| compound | symmetry | case | theory | remark | result | experimental value |
|---|---|---|---|---|---|---|
| Ag₂Cu₃Mo₃ | Amm2 | - | DFT (PBEsol) | - | electronic DOS in a window of about ±0.2 eV centered on the Fermi energy 0.564 states/eV per atom; shear modulus (VRH average) 30.90 GPa; polycrystalline Young's modulus (Hill) 87.16 GPa; Poisson's ratio from the Hill-averaged bulk and shear moduli 0.411; longitudinal sound velocity v_l (polycrystalline) 4.528 km/s; polycrystalline transverse sound velocity 1.763 km/s | - |
| BrFTl₂ | R3̄m | - | MS2 | - | conduction-band effective mass 0.31 m0 | - |
| 27R-silicon carbide | - | +2% strain along [0001], no Poisson relaxation | DFT (PBEsol) | - | minimum optical phonon frequency ω_min at the Γ point (imaginary modes negative) 97.43 cm^-1; orientationally averaged electronic relative permittivity ε_r,∞ 7.259; zero-frequency electronic refractive index (directional average) 2.694; optical anisotropy Δn (n_e − n_o) 0.083 | unstrained SiC (phase not stated): electronic permittivity = 6.52 (300 K), refractive index = 2.7, size of the birefringence = 0.043 (visible) |
| Sn2Pb9Si | P3m1 | - | optB86b-vdW | - | electronic DOS in a window of about ±0.4 eV centered on the Fermi energy 0.258 states/eV per atom | - |
| zinc-blende aluminum antimonide | - | biaxially strained by +0.8% in the (110) plane | DFT-LDA | - | mean atomic volume 28.8 Å³ per atom | unstrained AlSb (F-43m): volume = 28.86 Å³/atom (diffraction) |
| MgSe₂Te₃Zn₄ | I4̄m2 | - | HSE06 hybrid DFT | - | mean atomic volume 27.3 Å³ per atom | - |
| SSeSi | Cmmm | at a pressure of 4 GPa | rev-vdW-DF2 | doubtful | average lattice thermal conductivity at 300 K 9.409 W/m·K; isotropic average of the lattice thermal conductivity tensor at 300 K in the absence of isotopic disorder 9.865 W/m·K | - |
| GaPO4 | I-4 | +1.5% uniaxial strain along [110], other dimensions held | HSE06 hybrid DFT | - | computed direct gap E_g,dir 6.982 eV; E_strain 0.123 meV/atom; applied uniaxial stress (σ > 0 for tension) 0.673 GPa | unstrained GaPO4 (P3121): band gap = 7.1 eV |
| KBaHgSb | F-43m | - | DFT (PBEsol) | - | B_0 26 GPa | - |
| Ba₂BiKO₅ | Immm | - | HSE06 hybrid DFT | - | computed bandgap 2.95 eV | - |
| BaMgO₈Si₂Sr₂ | P3̄m1 | same cell size and shape as BaCa₂MgSi₂O₈ | CAM-B3LYP | - | minimum optical phonon frequency ω_min at the Γ point (imaginary modes negative) 80.05 cm^-1 | - |
| Ba₂F₂OSe₂Zn₂ | I4/mmm | - | DFT (PBEsol) | without LO-TO splitting | highest optical phonon frequency at Γ 342 cm^-1 | - |
| AgGaHg₂S₄ | I4̄2m | (001) plane strained biaxially by +2%, remaining dimensions unchanged | r2SCAN meta-GGA | without LO-TO splitting | highest optical phonon frequency at Γ 314 cm^-1 | - |
| GeIr₃ | I4/mcm | - | MS1 | - | mean atomic volume 13.9 Å³ per atom | - |
| CSi₂Ti₆ | P4/mmm | - | HSE06 hybrid DFT | - | electronic DOS in a window of about ±0.2 eV centered on the Fermi energy 0.654 states/eV per atom; shear modulus (VRH average) 75.09 GPa; polycrystalline Young's modulus (Hill) 195.0 GPa; elastic stiffness constant C11 281.9 GPa; elastic stiffness constant C12 108.6 GPa; elastic stiffness constant C13 122.3 GPa | - |
| CCaCsFO₃ | P6̄m2 | - | DFT (PBEsol) | - | mean atomic volume 15.9 Å³ per atom | CCaCsFO3 (P-62m): volume = 16.19 Å³/atom (293 K, diffraction) |
| Y3AlAs4 | R3m | - | r2SCAN meta-GGA | - | conduction-band effective mass 0.17 m0 | - |
| Zr3STe3Se2 | P1 | - | rVV10 | - | formation energy -1.13 eV/atom | - |
| MoSi₄TiW₂ | Pm | - | DFT-LDA | - | electronic DOS in a window of about ±0.2 eV centered on the Fermi energy 0.528 states/eV per atom | - |
| Pt3Pd | I4/mmm | +3% biaxial strain in the (001) plane, other dimensions held | rMS-RPBEl | - | electronic DOS in a window of about ±0.2 eV centered on the Fermi energy 1.845 states/eV per atom; average electron speed at the Fermi level 2.932 10⁵ m/s; E_strain 41.87 meV/atom; mean in-plane normal stress in the tension-positive convention 13.73 GPa | - |
| Sr3VPO8 | R3m | - | SOGGA | - | mean atomic volume 13.2 Å³ per atom | - |
| Ag₂AlSbSe₄ | I4̄ | - | HSE06 hybrid DFT | without LO-TO splitting | highest optical phonon frequency at Γ 331 cm^-1 | - |
| C₂GaTi₃ MAX phase | - | - | DFT (PBEsol) | - | intrinsic resistivity at 300 K 17.4 micro-ohm cm | - |
| NaAg2ScCl6 | R-3 | - | r2SCAN meta-GGA | - | minimum optical phonon frequency ω_min at the Γ point (imaginary modes negative) 33.21 cm^-1; orientationally averaged electronic relative permittivity ε_r,∞ 3.442; zero-frequency electronic refractive index (directional average) 1.855; optical anisotropy Δn (n_e − n_o) 0.009 | - |